Computed values

Within r2SCAN+rVV10, CdCl2-type cobalt chloride is found to have a volume of 20.5 Å³/atom. As measured, CoCl2 (R-3m) has a volume of 21.09 Å³/atom (diffraction).
ScAl(OH)$_6$ in No. 148 was studied in PBE0, where its volume equals 7.8 Å³/atom.
Within r2SCAN+rVV10, BaPdAl2Sn in P4/nmm is found to have a volume of 23.7 Å³/atom.
Within DFT-r2SCAN, RbPb in No. 15 is found to have a volume of 46.0 Å³/atom. When RbPb (I41/acd) is measured, the volume is 42.93 Å³/atom (295 K, diffraction).
PdHg in No. 198 was studied in DFT-r2SCAN, where its volume equals 18.1 Å³/atom. In the lab, PdHg (P4/mmm) shows a volume of 16.95 Å³/atom (diffraction).
Within DFT-r2SCAN, KNbV2O8 in R-3 (no spin) is found to have a volume of 14.9 Å³/atom.
Cu$_2$MnO$_4$ in No. 227 was studied in DFT-r2SCAN, where its volume equals 10.1 Å³/atom.
CsKVF$_7$ in No. 59 was studied in DFT-r2SCAN, where its volume equals 17.2 Å³/atom.
SbB$_2$O$_4$F in No. 144 was studied in r2SCANh, where its volume equals 10.5 Å³/atom.
Within r2SCAN+rVV10, BiInTe$_3$ in No. 160 is found to have a volume of 33.2 Å³/atom.
LiTcO3 in R3c was studied in DFT-PBEsol, where its volume equals 9.8 Å³/atom.
Within DFT-PBE, Y4Bi2Se3 in P-3m1 is found to have a volume of 31.8 Å³/atom.
Hf$_4$C$_3$Br$_2$ in No. 164 was studied in r2SCAN+rVV10, where its volume equals 16.1 Å³/atom.
Within r2SCAN+rVV10, PdPoF$_4$ in No. 5 is found to have a volume of 14.0 Å³/atom.
Within r2SCAN+rVV10, NiMnI$_4$ in No. 166 is found to have a volume of 31.3 Å³/atom.
rhombohedral silver bismuth selenide in No. 166 was studied in optB86b-vdW, where its volume equals 24.6 Å³/atom. In the lab, it shows a volume of 24.77 Å³/atom (diffraction).
Ba$_4$Hg$_5$O$_8$I$_2$ in No. 2 was studied in DFT-r2SCAN, where its volume equals 25.2 Å³/atom.
Within r2SCAN+U, Mn$_2$O$_3$(OH) in No. 4 is found to have a volume of 8.7 Å³/atom.
Cr$_2$SbO$_6$ in No. 4 was studied in r2SCAN+U, where its volume equals 10.3 Å³/atom.
Within DFT-r2SCAN, Ca$_2$Ir$_3$Al in No. 166 is found to have a volume of 17.8 Å³/atom.
Na$_2$PtPb in No. 194 was studied in DFT-PBEsol, where its volume equals 22.9 Å³/atom.
Rb$_2$NbCl$_6$ in No. 139 was studied in DFT-r2SCAN, where its volume equals 28.9 Å³/atom.
Within DFT-r2SCAN, Cs2CuAuF8 in Immm is found to have a volume of 17.9 Å³/atom.
Within r2SCAN+rVV10, CaLaOCl$_3$ in No. 65 is found to have a volume of 23.0 Å³/atom.
Within r2SCAN+U+rVV10, CoBr2 in P-3m1 is found to have a volume of 24.7 Å³/atom.
Within DFT-r2SCAN, La$_6$Ni$_6$P$_{17}$ in No. 217 is found to have a volume of 18.3 Å³/atom.
YMnIn in P3m1 was studied in DFT-r2SCAN, where its volume equals 22.7 Å³/atom.
Within DFT-r2SCAN, Li$_2$Cu$_7$S$_6$ in No. 156 is found to have a volume of 15.4 Å³/atom.
Hg (mercury) in No. 191 (without spin polarization) was studied in DFT-PBE, where its volume equals 29.6 Å³/atom. Measurements on Hg (P21/c) find a volume of 45.13 Å³/atom (diffraction).
Within r2SCAN+rVV10, CaSnO$_2$(OH)$_2$ in No. 14 is found to have a volume of 10.2 Å³/atom.
CaVF$_5$ in No. 15 was studied in DFT-PBE, where its volume equals 15.0 Å³/atom.
Li$_2$MgS$_2$ in No. 115 was studied in r2SCANh, where its volume equals 18.1 Å³/atom.